Computed values

| Formula | Space group | System | Method | Volume per atom [Å3/atom] | experiment |
|---|---|---|---|---|---|
| Al6 Na8 O25 Si6 | P23 | - | hybrid DFT (HSE06) | 15.7 | - |
| B4 Co1 Fe3 | Pm | - | DFT (r2SCAN) | 8.0 | - |
| Cd1 Cs1 La1 Te3 | Cmcm | - | DFT (r2SCAN) | 41.0 | volume 39.28 Å³/atom (293 K, diffraction) |
| ZrW7 | Im-3m | - | DFT (r2SCAN) | 16.4 | - |
| U3Co2Si7 | Cmmm | no spin | DFT (r2SCAN) | 15.8 | - |
| Al2 O7 Si2 | C2/c | - | PBE0 | 10.6 | - |
| Bi2 Se6 Sn3 | Cmcm | - | optB86b-vdW | 28.3 | - |
| La5 Sb1 Te5 | C2/m | - | r2SCAN+rVV10 | 36.7 | - |
| Fe6AlGe | P4/mmm | - | DFT (r2SCAN) | 12.1 | - |
| Ba2CuOsO6 | I4/mmm | - | DFT (r2SCAN) | 13.3 | - |
| Y3Ir | Pnma | - | DFT (r2SCAN) | 27.2 | - |
| Ge4 Ni7 | Imm2 | - | DFT (r2SCAN) | 12.0 | - |